First-principles data

[r2SCAN+rVV10] La3RuTe (Pnma): volume = 30.1 Å³ per atom
[r2SCAN] Ag3SF (No. 12): volume = 17.3 Å³ per atom
[r2SCAN+rVV10] Zn(HSeO3)2·4H2O (No. 15): volume = 10.3 Å³ per atom
[r2SCAN] Mg5NiPd2In2 (No. 127): volume = 18.7 Å³ per atom
[r2SCAN+rVV10] Rb3MgGe2Br9 (No. 164): volume = 31.8 Å³ per atom
[r2SCAN] Sc6CoZn5 (No. 65): volume = 18.0 Å³ per atom
[r2SCAN+rVV10] WMo3Se2S6 (No. 156): volume = 18.7 Å³ per atom
[r2SCAN] ScAg2Al (P63/mmc): volume = 18.6 Å³ per atom [expt.: ScAg2Al (Fm-3m): volume 17.68 Å³/atom (diffraction)]
[r2SCAN] Na2Tl3PuO6 (C2/m): volume = 16.5 Å³ per atom
[r2SCAN] ZrMnCu4 (No. 216): volume = 13.8 Å³ per atom
[r2SCAN+rVV10] C12H21ClO3Sn2 (No. 2): volume = 10.1 Å³ per atom
[r2SCAN+U] Ba4Nb3VO12 (No. 229): volume = 13.7 Å³ per atom
[r2SCAN+rVV10] YAgTe2 (No. 5): volume = 29.0 Å³ per atom
[r2SCAN] FePd4Cu (No. 65): volume = 14.0 Å³ per atom
[r2SCAN] SrAg2ZnAl (No. 44): volume = 21.9 Å³ per atom
[r2SCAN] IrGe4 (No. 68): volume = 17.3 Å³ per atom